DFT results

At the PET-MAD-S 1.6 (machine-learned potential) level, InGaN2 (F-43m) shows a volume of 13 Å³/atom.
At the DFT-PBE level, hexagonal-diamond germanium (P63/mmc) ((0001)-plane biaxial strain: -3%) shows a lattice constant a of 3.942 Å, a lattice constant c of 6.762 Å, a density of 5.300 g/cm³, a mean distance to the nearest neighbour of 2.442 Å, a shortest distance from Ge to its first shell of neighbours of 2.442 Å and a longest distance from Ge to its first shell of neighbours of 2.496 Å. When Ge (P63/mmc) is measured, a = 3.986, c = 6.577 Å (nanostructure, synchrotron X-ray diffraction). When unstrained Ge (diamond cubic, Fd-3m) is measured, the density is 5.323 g/cm³ (293 K).
At the DFT (r2SCAN) level, potassium fluorogermanate (P-3m1) ([0001] axis strained by +1.5%, remaining dimensions unchanged) shows a computed smallest direct gap of 6.967 eV.
At the rVV10 level, MoWSe4 (P-6m2) shows a volume of 21 Å³/atom.
At the DFT-PBEsol level, hexagonal yttrium disilicide (remark: without LO-TO splitting) shows a highest zone-center phonon of 418 cm-1.
According to SCAN, MoCrO4 (Cmmm) has a magnetic moment of 0.0 μB/atom.
At the DFT (LDA) level, Sn9Si7 (Cmm2) ((001)-plane biaxial strain: -1.6%) shows a density of states within about 0.4 eV of the Fermi level of 0.096 states/eV per atom.
According to DFT (LDA), Mn2PI (Cm) has a density of states within about 0.4 eV of the Fermi level of 0.880 states/eV per atom and a largest spin moment on one atom of 2.581 μB.
According to MACE-MPA-0 (machine-learned potential), Pb2ZrHfO6 (I4mm) has a formation energy of -2.7 eV/atom.
According to PET-OMAD-S+D3(BJ) (machine-learned potential), zinc silicon nitride (R3m) has a formation energy of -0.7 eV/atom.
According to PET-OMAD-S+D3(BJ) (machine-learned potential), α-gallium(III) nitride ((10-10)-plane biaxial strain: +2.4%) has a volume of 12 Å³/atom. When unstrained GaN (P63mc) is measured, the volume is 11.52 Å³/atom (diffraction).
According to PET-OMAD-S (machine-learned potential), Ga4Al2N5P (P3m1) ((0001)-plane biaxial strain: +2.4%) has a volume of 13 Å³/atom.
At the DFT-PBEsol level, Sn5SeTe4 (R-3m) ((0001)-plane biaxial strain: +1%) shows a computed band gap of 0.0 eV.
At the PBE+SOC level, gallium(III) phosphide (P-6m2) shows a computed band gap of 0.0 eV. In the lab, GaP (F-43m) shows a band gap of 2.2 eV (p-type).
At the PET-OMat-S (machine-learned potential) level, a two-dimensional crystal of NiSb2Te4 (biaxially strained in plane by +1%) shows an energy relative to the unstrained cell of 1.357 meV/atom and a mean in-plane stress, positive in tension of 1.003 N/m.
At the MACE-MPA-0 (machine-learned potential) level, CuZnO2 (Cm) (remark: without LO-TO splitting) shows a highest zone-center phonon of 484 cm-1.
According to hybrid DFT (HSE06), YCu2InO4 (C2/m) has a computed smallest direct gap of 2.670 eV.
According to PW91, wüstite (ferrous oxide) ((001)-plane biaxial strain: +1%) has a density of states within about 0.2 eV of the Fermi level of 0.687 states/eV per atom, a mean Fermi velocity of 2.974 10⁵ m/s, a spin polarisation near the Fermi level of -99.06 %, a largest spin moment on one atom of 3.543 μB, an energy relative to the unstrained cell of 1.560 meV/atom and a mean in-plane stress, positive in tension of 2.368 GPa. Experimentally, FeO (Fm-3m) has an ordered moment of 4.03 μB (for Fe, for the composition Fe₀.₉₉O, at 8 K, by neutron diffraction, on a powder).
At the DFT-PBE level, Hf2NiCu (Amm2) (-0.8% biaxial strain in the (010) plane) shows a density of states within about 0.2 eV of the Fermi level of 0.978 states/eV per atom and a mean Fermi velocity of 2.266 10⁵ m/s.
According to DFT-PBEsol, Sc5YN6 (C2/m) has a lowest optical phonon at the zone centre (negative if imaginary) of 180.8 cm⁻¹.
At the DFT-PBE level, a two-dimensional crystal of tantalum(IV) sulfide shows a density of states within about 0.2 eV of the Fermi level of 0.736 states/eV per atom and a mean in-plane Young's modulus of the sheet of 106.2 N/m.
According to PET-MAD-S 1.6 (machine-learned potential), Sc2AlGaSiO8 (Cm) ((010)-plane biaxial strain: +1%) has an energy relative to the unstrained cell of 2.322 meV/atom and a mean in-plane stress, positive in tension of 3.507 GPa.
According to rev-vdW-DF2, a two-dimensional crystal of thallous iodide (biaxially strained in plane by +6%) has an energy relative to the unstrained cell of 31.95 meV/atom and a mean in-plane stress, positive in tension of 1.181 N/m.
According to DFT-PBE, LaI3 (P63/m) has a lowest optical phonon at the zone centre (negative if imaginary) of 41.25 cm⁻¹.
At the MACE-MPA-0 (machine-learned potential) level, CrNbTe4 (P2/m) (remark: doubtful: it includes the strain energy of another functional's geometry) shows a formation energy of -0.3 eV/atom.
At the MACE-MPA-0 (machine-learned potential) level, BaSrO2 (P4/mmm) shows a volume of 20 Å³/atom.
At the DFT-PBEsol level, ZnSiS3 (Cc) (-1.5% uniaxial strain along [001]) shows a computed smallest direct gap of 2.422 eV.
At the HSE06@PBE level, Ba2SrZr3O9 (P-3m1) shows a computed band gap of 5.0 eV.
According to DFT-PBEsol, Ge2ZrHfO6 (P4/mmm) (remark: doubtful: it includes the strain energy of another functional's geometry) has a formation energy of -2.1 eV/atom.
According to DFT-PBE, ZrTiN2 (R-3m) (-2.4% uniaxial strain parallel to [11-20]) has a lattice constant a of 3.131 Å, a lattice constant c of 15.43 Å, a density of 6.449 g/cm³, a mean distance to the nearest neighbour of 2.174 Å, a shortest distance from N to its first shell of neighbours of 2.147 Å and a longest distance from N to its first shell of neighbours of 2.270 Å.
According to PET-OMAD-S (machine-learned potential), LaRh2As2 (P4/nmm) (+1.5% biaxial strain in the (001) plane, other dimensions held) has an energy relative to the unstrained cell of 7.323 meV/atom and a mean in-plane stress, positive in tension of 3.945 GPa.
According to MACE-MPA-0 (machine-learned potential), Na3Cl2Br (P-6m2) has a volume of 25 Å³/atom.